DFT results

AgAuHgSiTe4 (space group I-4) by PET-OMAD-S (machine-learned potential) → volume 31 Å³ per atom
L12 TiAl3 (space group Pm-3m, no. 221) by MACE-MPA-0 (machine-learned potential) → volume 16 Å³ per atom
lonsdaleite (C) (space group P63/mmc, no. 194), at p = 4 GPa by PET-MAD-S 1.6+D3(BJ) (machine-learned potential) → volume 6 Å³ per atom [observed: C (P63/mmc) at ambient pressure: volume = 5.56 Å³/atom (diffraction)]
orthorhombic GeS (space group Pnma, no. 62) by DFT (LDA) → volume 19 Å³ per atom [observed: volume = 20.48 Å³/atom (diffraction)]
PbRuO4 (space group Cmmm), at 8 GPa by DFT-PBE → volume 12 Å³ per atom
rhombohedral InVC2 (space group R3m, no. 160), +4.5% (11-20) biaxial strain by DFT-PBE → volume 15 Å³ per atom
orthorhombic La2Ti2O7 (space group Cmc21, no. 36), -1.5% (001) biaxial strain by DFT-PBE → volume 13 Å³ per atom [observed: unstrained La2Ti2O7 (P21): volume = 12.65 Å³/atom (diffraction)]
Ag (space group Fm-3m) by DFT-r2SCAN → volume 17 Å³ per atom [observed: volume = 17.05 Å³/atom (293 K, diffraction)]
sulvanite-type Cu3TaSe4, +0.8% uniaxial deformation along [111] by DFT-PBEsol → volume 22 Å³ per atom
hexagonal close-packed Al by DFT-PBE → volume 17 Å³ per atom [observed: Al (Fm-3m): volume = 16.41 Å³/atom (diffraction)]
monoclinic Pb5V4SnO15 (space group Cm, no. 8) by PBE+U → volume 15 Å³ per atom
trigonal TiSn2S6 (space group P-3m1, no. 164) by PBE+rVV10L → volume 22 Å³ per atom